Calculated properties

Formula  Space group  Case  Theory  Remark  Result  experimental value
Ca2MnO3  Immm  -  DFT-PBEsol  -  lowest ω_opt(Γ) (< 0 if imaginary) 178.8 cm-1  -
SnBi4S7  P-3m1  +1.2% uniaxial deformation along [11-20]  rVV10  -  lowest ω_opt(Γ) (< 0 if imaginary) 17.39 cm-1  -
IrSF  P3m1  -  rVV10  -  lowest ω_opt(Γ) (< 0 if imaginary) 221.8 cm-1  -
ordered ZnSe0.125Te0.875  P3m1  under biaxial strain of -2% in the (10-10) plane  DFT-PBEsol  -  lowest ω_opt(Γ) (< 0 if imaginary) 19.64 cm-1  -
GeSi2  P-3m1  +1% biaxial strain in the (0001) plane  GFN1-xTB (tight binding)  -  ΔE vs. the undeformed cell 2.310 meV per atom; mean in-plane stress σ∥ (positive = tensile) 1.593 GPa  -
AgZn3InSe5  P1  -  hybrid DFT (HSE06)  -  calculated smallest direct gap 1.741 eV  -
Ga3BAsSb2P  Pm  -  DFT-PBEsol  -  K0 69 GPa  -
Zr4Rh4Bi3Sb  P-43m  -  DFT-PBEsol  doubtful  static dielectric constant 24.7  -
Cd2SiO4  I4/mmm  -  hybrid DFT (HSE06)  -  lowest ω_opt(Γ) (< 0 if imaginary) 97.98 cm-1  -
RbNa2H3  Immm  -  hybrid DFT (HSE06)  -  distance from sodium to the furthest atom in its first coordination sphere 2.388 Å  -
La4RuIrAg2  Pm  -  DFT (r2SCAN)  -  average nearest-neighbor distance around Ir (CN = 9) 3.053 Å; average nearest-neighbor distance around Ru (CN = 9) 3.047 Å  -
PdAgO2  Pmmm  under biaxial strain of -1% in the (001) plane  DFT (r2SCAN)  -  distance from palladium to the furthest atom in its first coordination sphere 2.004 Å; ε⊥ (normal to the (001) plane) 1.001 %  -
TiVZn4  F-43m  -  r2SCAN-L  not the ground state  magnetization M 0.42 Bohr magnetons per atom  -
beta-Sn  I41/amd  -  DFT-PBEsol  -  volume per atom 26.9 Å³ per atom  volume 27.06 Å³/atom (298 K, diffraction)
TiWSi2O8  Imm2  -  DFT (r2SCAN)  doubtful: two programs disagree under PBEsol  magnetization M 0.17 Bohr magnetons per atom  -
vulcanite CuTe  Pmmn  +4.5% biaxial strain in the (001) plane, other dimensions held  rVV10  -  lowest ω_opt(Γ) (< 0 if imaginary) 63.46 cm-1  -
Al3Ni2  Immm  -  PET-MAD-S 1.6 (machine-learned potential)  -  lowest ω_opt(Γ) (< 0 if imaginary) 98.11 cm-1  -
Ni2PtCo  P4/mmm  -  SCAN  doubtful: it includes the strain energy of another functional's geometry  E_f -0.16 eV atom⁻¹  -
BaMn2Bi2  I4/mmm  under 1 GPa  DFT-PBEsol  -  near-Fermi-level density of states (DOS, window half-width ≈ 0.2 eV) 0.142 states/eV per atom; highest spin magnetic moment among all atomic sites 3.776 μ_B  BaMn2Bi2 (I4/mmm): ordered moment 3.83 μB (for Mn, at 4 K, by neutron diffraction, on a single crystal)
Zr2GaP  R-3m  -  BLYP  -  calculated bandgap energy 0.00 eV  -
In3GaSe3S  R3m  -  PET-OMat-S+D3(BJ) (machine-learned potential)  -  volume per atom 27.3 Å³ per atom  -
WAlO4  Cmmm  -  PET-OMAD-S (machine-learned potential)  -  volume per atom 9.9 Å³ per atom  WAlO4 (C2/m): volume 9.78 Å³/atom (diffraction)
Mg4AuSn  I422  -  DFT (r2SCAN)  -  volume per atom 22.0 Å³ per atom  -
BaHBrCl  Pm  -  PET-OMat-S (machine-learned potential)  -  GH 7.71 GPa; Young's modulus (Voigt–Reuss–Hill average) 21.01 GPa; highest Γ-point phonon frequency of the simulation cell 4257 cm-1; excess enthalpy over a mechanical mixture of P2/m BaHBr2 and P2/m BaHCl2 10.76 meV per atom; ν_VRH 0.363; polycrystalline P-wave velocity 3.089 km s⁻¹  -